When NaCl-type ZnS is calculated with PET-MAD-S 1.6 (machine-learned potential) (remark: without LO-TO splitting), the highest zone-center phonon is 101 cm-1. In the lab, ZnS (F-43m) shows a highest zone-centre phonon of 277 cm⁻¹ (Raman scattering at room temperature). When VTiC (I-42d) is calculated with DFT (PBEsol), the formation energy is -0.61 eV/atom.